When LaN (Fm-3m) is measured, the volume is 18.30 Å³/atom (diffraction). revPBE gives rock-salt LaN [Fm-3m] a volume per atom of 19.2 Å^3/atom.

r2SCAN predicts that trigonal SnSi$_3$ [P3m1, no. 156] (+2.4% [1$\bar{1}$00] uniaxial strain) has a volume per atom of 23.8 Å^3/atom.

MACE-MPA-0+D3(BJ) (machine-learned potential) gives monoclinic Cs$_2$PbSe$_3$ [C2/m, no. 12] a volume per atom of 40.0 Å^3/atom.

In the lab, unstrained Si3N4 (P63/m) shows a volume of 10.39 Å³/atom (150 K, diffraction). LDA gives spinel Si$_3$N$_4$ (biaxial ε$_∥$ = +1.5%, (001) plane) a volume per atom of 8.2 Å^3/atom.

PBEsol gives In2SbCl [Pmn21] (-2% uniaxial strain along [010]) a volume per atom of 28.5 Å^3/atom.

PBE+D3(BJ) gives hexagonal MoReSe$_4$ [P$\bar{6}$m2, no. 187] (3 GPa) a volume per atom of 18.4 Å^3/atom.

PBE predicts that monoclinic Fe$_2$PtPdNi$_8$ [Pm, no. 6] (-3% [001] uniaxial strain) has a volume per atom of 11.8 Å^3/atom.

rev-vdW-DF2 gives orthorhombic CoNiGeSi [Pmm2, no. 25] (biaxial ε$_∥$ = -2%, (100) plane) (remark: doubtful: it relaxed to a cell whose proportions differ from the given one's by over 8%) a volume per atom of 12.2 Å^3/atom.

LDA predicts that Ge3Sn [P-4m2] (-1.2% uniaxial strain along [110]) has a volume per atom of 24.4 Å^3/atom.

PW91 gives cubic BaBi$_3$ [Pm$\bar{3}$m, no. 221] a volume per atom of 34.8 Å^3/atom.

LAK predicts that orthorhombic TaNbP$_2$ [Imm2, no. 44] has a volume per atom of 16.2 Å^3/atom.

Experimentally, LaAs (Fm-3m) has a volume of 29.09 Å³/atom (diffraction). PBEsol predicts that rock-salt LaAs [Fm$\bar{3}$m, no. 225] has a volume per atom of 28.7 Å^3/atom.

PBEsol gives TiSiO4 [P-3m1] a volume per atom of 20.4 Å^3/atom.

MACE-MPA-0 (machine-learned potential) predicts that monoclinic Ag$_2$CuO$_3$ [C2/c, no. 15] (+4.5% [100] uniaxial strain) has a volume per atom of 13.6 Å^3/atom.

LDA gives Ba2ZrTiO6 [Fm-3m] (at 5 GPa) a volume per atom of 12.9 Å^3/atom.

PBEsol predicts that rhombohedral FePdNi$_2$ [R3m, no. 160] has a volume per atom of 11.8 Å^3/atom.